Simulation summary

PBE+D3(BJ) run on W₂S₃Te [Pmn2₁] finished: atomic volume = 19.2 Å³ per atom
MACE-MPA-0 (machine-learned potential) run on WC-type TaC [P6̄m2] finished: atomic volume = 11.6 Å³ per atom [experiment: TaC (Fm-3m): volume = 11.04 Å³/atom (diffraction)]
r2SCAN meta-GGA run on Ca₃Ag₃AsP₂ [P6̄2m] finished: atomic volume = 20.4 Å³ per atom
GFN1-xTB (tight binding) run on B₄P₃N [Pm3̄m] finished: atomic volume = 9.5 Å³ per atom
GFN1-xTB (tight binding) run on Al₂InGa₃As₆ [P31m] finished: atomic volume = 23.3 Å³ per atom
MACE-MPA-0+D3(BJ) (machine-learned potential) run on Si₃GeO₈ [C2/m] finished: atomic volume = 8.3 Å³ per atom
PBE+D3 run on ZnCd3Te4 [P-43m] finished: atomic volume = 33.6 Å³ per atom
SevenNet-0 (machine-learned potential) run on Mg₃CdH₈ [Cmmm] finished: atomic volume = 10.2 Å³ per atom
PET-OMat-S (machine-learned potential) run on Ga₃Sb₂P [Imm2] finished: atomic volume = 26.7 Å³ per atom
PBE+D3(BJ) run on ScNbN₂Br₂ [Pmm2] finished: atomic volume = 19.9 Å³ per atom
PW91 run on tetragonal WSi₂ finished: atomic volume = 13.7 Å³ per atom [experiment: volume = 13.48 Å³/atom (diffraction)]
CHGNet 0.3.0 (machine-learned potential) run on SiGeC₂ [P4̄m2] finished: atomic volume = 11.3 Å³ per atom